Computed values

Al4NSb3 (I-42m, No. 121) | MACE-MPA-0 (machine-learned potential) | volume 23.4 Å³ per atom
rhombohedral LaGaO3 (R-3c, No. 167), biaxially strained by +1.2% in the (0001) plane | WC | energy relative to the unstrained cell 3.846 meV/atom | mean in-plane stress, positive in tension 4.253 GPa
YScIn2N4 (Pmm2, No. 25) | PBEsol | volume 12.7 Å³ per atom
ZnSiO3 (R32, No. 155) | PET-OMAD-S (machine-learned potential) | lowest optical phonon at the zone centre (negative if imaginary) 82.28 cm⁻¹ | mean lattice thermal conductivity at 300 K 5.663 W/(m K) | lattice thermal conductivity across the c axis at 300 K 4.782 W/(m K) | lattice thermal conductivity along the c axis at 300 K 7.425 W/(m K) | mean lattice thermal conductivity at 300 K with a single isotope of each element 5.730 W/(m K)
SnGe7Si4 (P1) | r²SCAN+rVV10 | calculated band gap 0.57 eV
Hf2Ti2N3 (I4/mmm, No. 139) | r²SCAN+rVV10 | density of states within about 0.2 eV of the Fermi level 0.546 states/eV per atom
Pb2H2O2ClBr (P3m1, No. 156) | SevenNet-0 (machine-learned potential) | elastic constant C44 8.56 GPa | Poisson's ratio (Hill average) 0.354 | longitudinal speed of sound in a polycrystal 2.914 km/s | transverse speed of sound in a polycrystal 1.384 km/s | elastic Debye temperature 169.9 K
Mn3PtAs (P-4m2, No. 115) | LDA | net moment 0.00 μB per atom
2H-TaS2 (P63/mmc, No. 194), biaxially strained by +3% in the (0001) plane | r²SCAN+D3(BJ) | volume 20.2 Å³ per atom [measured: unstrained TaS2 (P63/mmc): volume 19.18 Å³/atom (diffraction)]
cubic BaF2 (Fm-3m), started as C2/m | r²SCAN (remark: without LO-TO splitting) | top optical phonon 243 cm⁻¹ [measured: highest zone-centre phonon 240.9 cm⁻¹ (fluorite, single crystal, 300 K, Raman spectroscopy)]
Li3TaSSe3 (R3m, No. 160) | LDA (remark: doubtful) | hole mass (harmonic mean over directions) 1.632 m_e
SrCa2Zn3 (P4/mmm, No. 123) | HSE06 | energy of formation -0.16 eV per atom